Calculated properties

Formula	Space group	Case	Theory	Result	experiment
YScN₂	P4/mmm	(110) facet, 14.2 Å slab	hybrid DFT (HSE06)	ionization energy 3.8 eV	-
ScCu₂InO₄	P3̄m1	-	DFT (LDA)	bulk modulus 154 GPa	-
ordered ZnS₀.₇₅Se₀.₂₅	P3m1	(112̄0) facet, 3.8 Å slab	PET-OMat-S (machine-learned potential)	surface energy 0.3 J/m²	-
tin disulfide (SnS₂)	Fd3̄m	(001) facet, 7.9 Å slab	DFT (PBE)	ionization energy 6.0 eV	SnS2 (2H polytype, hexagonal layered, P-3m1): ionisation energy 6.44 eV (single crystal, (001) face, 300 K, XPS valence band and secondary electron cut-off)
gamma-molybdenum monocarbide	P6̄m2	(112̄0) facet, 4.3 Å slab	DFT (r2SCAN)	density of states within about 0.2 eV of the Fermi level 0.578 states/eV per atom	-
H2FeO2	P-3m1	-	HSE03	largest spin moment on one atom 3.694 μB	ordered moment 3.5 μB (for Fe, 10 K, neutron powder diffraction)
MoWSe4	P-6m2	-	r²SCAN+rVV10	computed widest gap near the Fermi level 0.878 eV; computed gap between filled and empty levels 0.878 eV	Mo0.5W0.5Se2 (monolayer, P63/mmc): optical gap 1.57 eV (monolayer, 300 K, photoluminescence)
Fe2Co3Ga	P4/mmm	(110) surface, 8.0 Å film	PET-OMat-S (machine-learned potential)	surface energy 2.0 J/m²	-